{"compound": "CaMgS2", "space_group": "R-3m", "method": "r2SCAN", "structural energy difference, chalcopyrite-type minus given structure [meV atom⁻¹]": 165}
{"compound": "tetragonal Mn2RhSn", "space_group": "I-4m2", "system": "(112) surface", "method": "r2SCAN", "E_surf [J/m^2]": 1.1}
{"compound": "RbVF3", "space_group": "Pm-3m, cubic", "method": "r2SCAN+U", "compression modulus [GPa]": 75}
{"compound": "(221)-oriented TiVW2 surface", "space_group": "Fm-3m, cubic", "method": "r2SCAN", "workfunction [eV]": 4.2}
{"compound": "MnPd3O8", "space_group": "P2/m, monoclinic", "method": "r2SCAN", "ΔEf [eV atom⁻¹]": -0.8}
{"compound": "Ag2GeTeO6", "space_group": "R3, rhombohedral", "method": "r2SCAN", "ΔEf [eV atom⁻¹]": -1.0}
{"compound": "ordered InSb0.5As0.5", "space_group": "P-4m2, tetragonal", "method": "r2SCAN+rVV10", "net spin moment [μ_B/atom]": 0.0}
{"compound": "(021)-oriented Fe5Co surface", "space_group": "Cmmm, orthorhombic", "method": "r2SCAN", "E_surf [J/m^2]": 2.8}
{"compound": "GeSi2O6", "space_group": "C2/c, monoclinic", "method": "HSE06", "calculated bandgap [eV]": 6.6}
{"compound": "D022 TaAl3", "space_group": "I4/mmm", "method": "HSE06", "HSE06 bulk modulus [GPa]": 142, "shear modulus calculated with the HSE06 hybrid functional [GPa]": 116, "HSE06 Young's modulus [GPa]": 273}
{"compound": "Sr5Cr5O14", "space_group": "R-3m, rhombohedral", "method": "r2SCAN+U", "calculated bandgap [eV]": 0.0}
{"compound": "SrBe2N2", "space_group": "I4/mcm, tetragonal", "method": "AFQMC on cohesion (with the RPA's size correction)", "atomisation energy per atom calculated with AFQMC [eV atom⁻¹]": 4.905, "ratio of the correlation contribution to the total cohesive energy [%]": 34}
{"compound": "NaPrTe2", "space_group": "R-3m, rhombohedral", "method": "r2SCAN+rVV10", "compression modulus [GPa]": 32}
{"compound": "La2Pd3P4", "space_group": "P-4m2, tetragonal", "method": "HSE06", "HSE06 bulk modulus [GPa]": 119, "shear modulus calculated with the HSE06 hybrid functional [GPa]": 62, "HSE06 Young's modulus [GPa]": 159}
{"compound": "Ga4SnSb2Te", "space_group": "I-42m, tetragonal", "system": "light: sun, lifetime: 1, gap: HSE06, bands: semilocal, shift: 0.08", "method": "a photovoltaic cell's simulation (drift-diffusion from r2SCAN and HSE06, with an input set by hand)", "remark": "with an input set by hand", "PCE under solar illumination [%]": 2.27, "open-circuit photovoltage under sunlight [V]": 0.13, "short-circuit responsivity under the solar spectrum [mA/W]": 397, "FF under sunlight [%]": 44}
{"compound": "(100)-oriented Y6Ni2Rh surface", "space_group": "Immm, orthorhombic", "system": "nonmagnetic calculation", "method": "r2SCAN", "E_surf [J/m^2]": 1.2}
{"compound": "Bi2CdO5", "space_group": "Pbca, orthorhombic", "method": "AMSET (on r2SCAN's bands)", "electron mobility μn in the solar cell [cm²/(V s)]": 53.4, "μh in the photovoltaic cell [cm²/(V s)]": 2.1}
{"compound": "CaMo2O4", "space_group": "Fd-3m", "method": "DFT (HSE06)", "Eg (HSE06 starting point for G₀W₀) [eV]": 2.92}
{"compound": "Li4CdO3", "space_group": "Imm2, orthorhombic", "method": "derived from AFQMC on cohesion (with the RPA's size correction)", "correlation contribution to E_coh [eV atom⁻¹]": 1.48}
{"compound": "cubic germanium telluride", "space_group": "Fm-3m, cubic", "method": "r2SCAN+rVV10", "shear modulus [GPa]": 48, "modulus of elasticity [GPa]": 111, "experiment": "GeTe (R3m): shear modulus = 20 GPa (resonant ultrasound spectroscopy at room temperature); GeTe (rhombohedral, R3m): Young's modulus = 58.5 GPa (ceramic, 300 K, derived from ultrasonic sound velocities)"}
{"compound": "Ba3Si4P6", "space_group": "P2_1/m, monoclinic", "method": "r2SCAN", "volume per atom [A^3/atom]": 24, "experiment": "volume = 23.99 Å³/atom (diffraction)"}
{"compound": "paracostibite cobalt antimony sulfide", "method": "r2SCAN", "ΔEf [eV atom⁻¹]": -0.4}
{"compound": "rock-salt zirconium monoarsenide", "method": "r2SCAN", "calculated bandgap [eV]": 0.0, "experiment": "ZrAs (P63/mmc): band gap = 0 eV (metallic, no gap)"}
{"compound": "orthorhombic MgSiN2", "space_group": "Pna21", "method": "r2SCAN+rVV10", "volume per atom [A^3/atom]": 11}
{"compound": "half-Heusler MnNiSb", "system": "double counting: fixed, kelvin: 600", "method": "r2SCAN+DMFT at 600 K with a fixed double counting", "magnetic-ion contribution to the states at the poorer edge of the DMFT gap (0 if there is no gap or a wide band sets it) [%]": 0.00}
{"compound": "Na2ZnO2", "space_group": "P2_1/c, monoclinic", "method": "r2SCAN", "compression modulus [GPa]": 68}
{"compound": "MgSb2O6", "space_group": "P42/mnm", "method": "diffusion Monte Carlo on cohesion (with LDA's fixed nodes)", "DMC cohesive energy [eV atom⁻¹]": 4.68}
{"compound": "LaFeGe2O7", "space_group": "P2_1/c, monoclinic", "method": "r2SCAN+U", "calculated bandgap [eV]": 3.0}
{"compound": "Mg2GaSbO6", "space_group": "R3, rhombohedral", "method": "r2SCAN", "net spin moment [μ_B/atom]": 0.0}
{"compound": "V3B2", "space_group": "P4/mbm", "method": "r2SCAN", "density [g cm⁻³]": 5.93, "signed distance to the hull of all other phases (positive above) [meV atom⁻¹]": -61, "atomization energy per atom [eV atom⁻¹]": 6.08, "total DOS at the Fermi energy [per eV per atom]": 0.31, "experiment": "density = 5.787 g/cm³ (X-ray density)"}
{"compound": "InNbO3", "space_group": "R-3", "method": "HSE06", "calculated direct band gap [eV]": 2.04, "calculated Eg^SOC [eV]": 1.52}
{"compound": "Pr3Au3Bi4", "space_group": "I-43d, cubic", "method": "r2SCAN", "ΔEf [eV atom⁻¹]": -0.9}